Simulation summary

With PBE, we obtain for a lacunar spinel Mo$_4$GaS$_8$(001) slab [No. 216] (t$_{film}$ = 9.8 Å) (remark: doubtful) an electron work function of 5.1 eV.
Calculations on a 2D form of MoPBr [No. 160] (2 monolayers) with PBE+D3(BJ) (remark: doubtful) yield an electron work function of 3.5 eV.
Calculations on ZrPtS$_2$Se$_2$ [No. 6] with PBE+D3(BJ) yield a polycrystalline shear modulus in the Voigt-Reuss-Hill approximation of 25.25 GPa, an aggregate Young's modulus Y (VRH) of 63.32 GPa and a Hill-averaged Poisson ratio of 0.254.
With PBEsol, we obtain for a neutral Co vacancy in P2-NaCoO$_2$ [No. 194] (32-atom supercell, referenced to the pure elements) a defect formation energy of 3.4 eV.
With HSE06@PBE, we obtain for YAl$_2$GaN$_4$ (yttrium aluminum gallium nitride) [No. 10] a calculated band gap E$_g$ of 1.9 eV.
Calculations on a B1 PbTe(001) slab (t$_{film}$ = 16.4 Å) with LDA yield a calculated band gap E$_g$ of 0.8 eV. Experimentally, bulk PbTe (rock salt, Fm-3m) has a band gap of 0.19 eV (4 K, earlier experiment).
Calculations on the (001) facet of CsI$_3$ (cesium iodide) [No. 62] (t$_{film}$ = 10.5 Å) with PBE yield a mean nearest-neighbour (NN) spacing of 3.195 Å, a distance between the top and bottom atomic planes of the slab of 10.29 Å and a minimum interatomic distance of 2.860 Å.
Calculations on the (11$\bar{2}$0) facet of ZrTiNbN$_3$ (zirconium titanium niobium nitride) [No. 156] (t$_{film}$ = 9.3 Å) with PBEsol yield an electron work function of 3.1 eV.